Calculated properties

r²SCAN gives RbSbO$_2$ (space group C2/c) (remark: without LO-TO splitting) a top zone-centre optical mode of 620 cm⁻¹.

LDA gives Sr$_4$OSe$_3$ (space group Pmmm) (remark: doubtful: it includes the strain energy of another functional's geometry) a formation energy of -2.18 eV atom⁻¹.

PBEsol gives Pb2CdSnTe4 (space group P4mm) a volume of 31.3 Å³ per atom.

WC gives Zn$_2$SiGePAs$_3$ (space group P1) a formation energy of -0.13 eV atom⁻¹.

rev-vdW-DF2 predicts that L12 TaCo$_3$ (space group Pm-3m) (ε$_{biax}$ = -0.75% in the (001) plane) has a volume of 11.7 Å³ per atom. In the lab, unstrained TaCo3 (Pm-3m) shows a volume of 12.36 Å³/atom (diffraction).

r²SCAN+D3(BJ) gives molybdenum diphosphide (space group C2/m) (ε$_{biax}$ = -1.5% in the (001) plane) a volume of 14.1 Å³ per atom.

PBEsol gives NaZnP (space group P-6m2) an elastic modulus C$_{13}$ of 5.30 GPa, an elastic modulus C$_{33}$ of 54.02 GPa, an elastic modulus C$_{44}$ of 6.83 GPa and an isotropic Poisson ratio (VRH) of 0.287.

r²SCAN predicts that VWIrPt (space group Pmmm) has an electronic density of states near the Fermi level (within about 0.2 eV) of 0.487 states/eV per atom, a Fermi velocity averaged over the Fermi surface of 5.940 10⁵ m/s, a direction-averaged Drude plasma frequency of 6.138 eV and a directionally averaged resistivity–mean free path product of 8.945 10⁻¹⁶ Ω m².

r²SCAN gives Na2LiRhCl6 (space group R3) (+1.6% uniaxial strain along [0001]) a computed minimum direct energy gap of 2.324 eV.

GLLB-SC predicts that stannite-type Cu$_2$CdSiTe$_4$ (+1.5% biaxial (001) strain at constant perpendicular cell length) has a computed bandgap energy of 1.01 eV.

PBE0 gives Cd$_2$Sn$_2$As$_2$BiSb (space group C2) a computed bandgap energy of 0.57 eV.

r²SCAN gives AuAsS (space group Pnma) a formation energy of 0.01 eV atom⁻¹.

PET-MAD-S 1.6 (machine-learned potential) predicts that MgZnSe2 (space group P3m1) (at 1.5 GPa) has a volume of 23.9 Å³ per atom.

rSCAN gives Ti$_6$Al$_2$As (space group P-62m) an electronic density of states near the Fermi level (within about 0.2 eV) of 0.745 states/eV per atom.

PBEsol predicts that CdPbBr$_6$ (space group R-3) (remark: without LO-TO splitting) has a top zone-centre optical mode of 160 cm⁻¹.

PET-OMat-S (machine-learned potential) gives Cd3SSeTe (space group Imm2) a lowest zone-center optical phonon frequency (negative if imaginary) of 35.24 cm⁻¹.